When monoclinic GaAl2P3 (space group Cc) is calculated with PBE, the length of lattice vector a is 6.744 angstrom, the lattice constant b is 11.68 angstrom, the lattice parameter c is 6.744 angstrom, the calculated density is 2.873 g/cm^3, the mean NN distance is 2.383 angstrom and the ∠(a, c) of the conventional cell is 109.5 deg.
Measurements on bulk CsBr (CsCl type, Pm-3m) find a band gap of 7.3 eV (mostly low-temperature values). When the CsCl-type caesium bromide (110) surface (space group Pm-3m) (15.0 Å thick) is calculated with LDA+SOC, the calculated minimum vertical band gap is 3.720 eV.
As measured, FeRh (Pm-3m) has a volume of 13.41 Å³/atom (diffraction). When B2 FeRh (space group Pm-3m) is calculated with PET-OMat-S (machine-learned potential), the volume per atom is 14 Å3/atom.
We ran PBEsol on CdMg3SeTeS2 (space group Pmm2) and found that its Voigt–Reuss–Hill shear modulus is 15.15 GPa, its aggregate Young's modulus Y (VRH) is 41.27 GPa, its maximum phonon frequency at Γ (simulation cell) is 322.9 cm^-1, its mixing enthalpy with respect to Pmm2 CdMg3SeTe3 and Pmm2 CdMg3SeS3 is 34.06 meV/atom, its νH is 0.362 and its vL (polycrystal) is 4.417 km s⁻¹.
Experimentally, Zr2Ga (I4/mcm) has a volume of 20.39 Å³/atom (diffraction). When Zr2Ga (space group I4/mcm) is calculated with PBEsol, the volume per atom is 20 Å3/atom.
When the (0001) surface of β-Sn3N4 (space group P63/m) (8.6 Å film) is calculated with r2SCAN, the surface energy per unit area is 1.8 J m-2.
When O incorporated on the N sublattice (O_N) (site 6 of 6) in trigonal In5AlN6 (space group P3m1) (substituted fraction x = 1/18) is calculated with PBEsol, the length of lattice vector a is 3.467 angstrom, the lattice parameter c is 16.98 angstrom, the ⟨dNN⟩ (dopant site, 4-fold coordination) is 2.208 angstrom and the per-atom volume change ΔV/V0 is 0.579 %.
When the rhombohedral PbCdTe2 (11-20) surface (space group R-3m) (4.4 Å thick) is calculated with r2SCAN+SOC (remark: doubtful: it includes the strain energy of another functional's geometry), the surface energy per unit area is 0.1 J m-2.
As measured, undoped BaS (rock salt, Fm-3m) has a band gap of 3.8 eV. When Sb substituting for S in BaS (space group I4/mmm) (under +1% of biaxial strain in the (001) plane, 6.25% Sb) is calculated with HSE06, the calculated widest gap in the density of states around EF is 0.996 eV, the calculated energy separation between the highest filled and lowest empty states is 0.640 eV, the total spin moment ms of the cell is 1 μ_B and the largest local magnetic moment (spin contribution) is 0.328 μ_B.
In experiments on Na2SO4 (Fddd), the volume is 12.67 Å³/atom (diffraction). When thenardite (disodium sulfate) (space group Fddd) is calculated with MACE-MPA-0 (machine-learned potential), the volume per atom is 13 Å3/atom.
We ran PBE on the cubic Li3In (110) surface (space group Fm-3m) (9.4 Å thick) and found that its surface energy per unit area is 0.6 J m-2.
We ran vdW-DF-cx on CoAuSi2 (space group Pmn21) (remark: doubtful: it includes the strain energy of another functional's geometry) and found that its formation energy is -0.1 eV atom⁻¹.
We ran PET-MAD-S 1.6 (machine-learned potential) on tetragonal ordered Sc0.5In0.5N (space group I4_1/amd) and found that its B0 is 194 GPa.
We ran HSE06@PBE on a film, in (100) orientation, of aluminum(III) oxide (Al2O3) (thickness: approx. 12 Å) and found that its EA is 2.2 eV.
When a film, in (010) orientation, of ordered In0.5Ga0.5N (~12 Å thick, indexed on the ordered crystal's axes) is calculated with LDA, the calculated VBM–CBM gap is 0.5 eV.
When the CrB-type nickel monoboride (100) surface (5.8 Å thick) is calculated with MACE-MPA-0 (machine-learned potential), the surface energy per unit area is 2.7 J m-2.
When cubic ordered ZnTe0.75S0.25 (space group P-43m) is calculated with PBE, the calculated density is 5.203 g/cm^3, the mean NN distance is 2.517 angstrom, the length of lattice vector a is 5.999 angstrom, the Te–neighbour distance averaged over the 4 closest atoms is 2.657 angstrom and the S–neighbour distance averaged over the 4 closest atoms is 2.433 angstrom.
We ran PBE on the orthorhombic TaW (100) surface (space group Cmmm) (9.7 Å thick) and found that its D(E) averaged from about 0.2 eV below to about 0.2 eV above EF is 1.211 states/eV per atom.
When the rhombohedral Li4CdP2 (11-20) surface (space group R-3m) (8.7 Å thick) is calculated with PBE+D3(BJ), the ionization energy is 4.2 eV.
When a (001) film of GeO2 (about 11 Å thick) is calculated with PBE+D3(BJ), the ionization energy is 8.1 eV.
We ran LDA+SOC on the rocksalt lanthanum monophosphide (001) surface (12.0 Å thick) and found that its E_vac − EF is 3.9 eV.
When the perovskite calcium ruthenium trioxide (100) surface (11.1 Å thick) is calculated with r2SCAN, the D(E) averaged from about 0.2 eV below to about 0.2 eV above EF is 0.213 states/eV per atom, the spin polarization ratio near the Fermi energy is -99.35 % and the largest local magnetic moment (spin contribution) is 1.089 μ_B.
We ran PBE on the (110) surface of LiI (space group Fm-3m) (8.5 Å film) and found that its mean NN distance is 2.753 angstrom, its film thickness (nucleus to nucleus) is 6.783 angstrom and its minimum atomic pair distance r_min is 2.725 angstrom.
When a two-dimensional structure of ZrSeTe (at an in-plane biaxial strain of -2%) is calculated with PBE (remark: doubtful), the E_vac − EF is 4.9 eV.